Task: estimate the HSE06 result for K2Ag2ZrTe4 (space group C222).
Answer: energy of formation -0.90 eV/atom

Q: What does HSEsol give for TlAcTe₂ (space group R3̄m, #166)?
A: The energy of formation is -1.29 eV/atom.

When LaCoO3 (R-3c) is measured, the formation enthalpy is -1232 kJ/mol (powder, 298.15 K, acid solution calorimetry).
Q: What does r²SCAN+U give for LaCoO₃ (space group R3̄c, #167)?
A: The energy of formation is -2.55 eV/atom.

Task: estimate the r²SCAN+rVV10 result for Cs₄CaCdSe₄ (space group I4̄, #82).
Answer: energy of formation -1.38 eV/atom

Q: What does HSE06 give for RbHgF4 (space group Cmmm)?
A: The energy of formation is -1.73 eV/atom.

Q: What does r2SCAN give for Sm2WSiO8 (space group I-4m2)?
A: The energy of formation is -3.16 eV/atom.

Task: estimate the r²SCAN+U result for Ba₂FeTiO₆ (space group Pmmm, #47).
Answer: energy of formation -2.77 eV/atom

Q: What does r2SCAN give for BaCo₂F₆ (space group Pmmn, #59)?
A: The energy of formation is -2.87 eV/atom.

Q: What does r²SCAN+rVV10 give for Cs6OCl4 (space group R-3c)?
A: The energy of formation is -2.03 eV/atom.

Q: What does r²SCANh give for Mg₃ZnS₄ (space group P6₃mc, #186)?
A: The energy of formation is -1.51 eV/atom.

Q: What does r2SCAN give for Mg₂NiCu₃ (space group R3̄m, #166)?
A: The energy of formation is -0.14 eV/atom.

Q: What does r2SCAN give for Bi₂SiO₅ (space group C2/c, #15)?
A: The energy of formation is -1.93 eV/atom.

Q: What does PBE give for ReGa₂Ge (space group P2₁/c, #14)?
A: The energy of formation is -0.10 eV/atom.

Task: estimate the r2SCAN result for Ba₅Sb₃ (space group P6₃/mcm, #193).
Answer: energy of formation -1.25 eV/atom

Q: What does r²SCAN+rVV10 give for HgIn2SeS3 (space group P1)?
A: The energy of formation is -0.59 eV/atom.

Q: What does r²SCAN+U give for Mg₃NiO₄ (space group I4/mmm, #139)?
A: The energy of formation is -2.61 eV/atom.

Q: What does r2SCAN give for CsNaS (space group P4/nmm)?
A: The energy of formation is -1.29 eV/atom.

Q: What does r2SCAN give for SrTi(PO₄)₂ (space group C2/m, #12)?
A: The energy of formation is -2.95 eV/atom.

Q: What does HSE06 give for sulvanite-type Cu₃TaS₄ (space group P4̄3m, #215)?
A: The energy of formation is -0.76 eV/atom.

Task: estimate the r2SCAN result for CsFeGeO₄ (space group I4̄, #82).
Answer: energy of formation -1.81 eV/atom

Task: estimate the r2SCAN result for MoRhGeAs (space group Pmn2₁, #31).
Answer: energy of formation -0.26 eV/atom

Task: estimate the r2SCAN result for KLaTaMoO6 (space group C2/c).
Answer: energy of formation -2.87 eV/atom

Task: estimate the r²SCAN+rVV10 result for BiCo₃O₆ (space group Cmcm, #63) (without spin polarization).
Answer: energy of formation -1.31 eV/atom

Task: estimate the r2SCAN result for TaReN (space group P4/nmm, #129).
Answer: energy of formation -0.78 eV/atom